First-principles data

GdPtBi in F-43m / HSE06 / maximum spin magnetic moment on a single atom: 6.904 μB [lab value: ordered moment = 7.6 μB (half-Heusler (MgAgAs type), for Gd, 0 K, neutron powder diffraction)]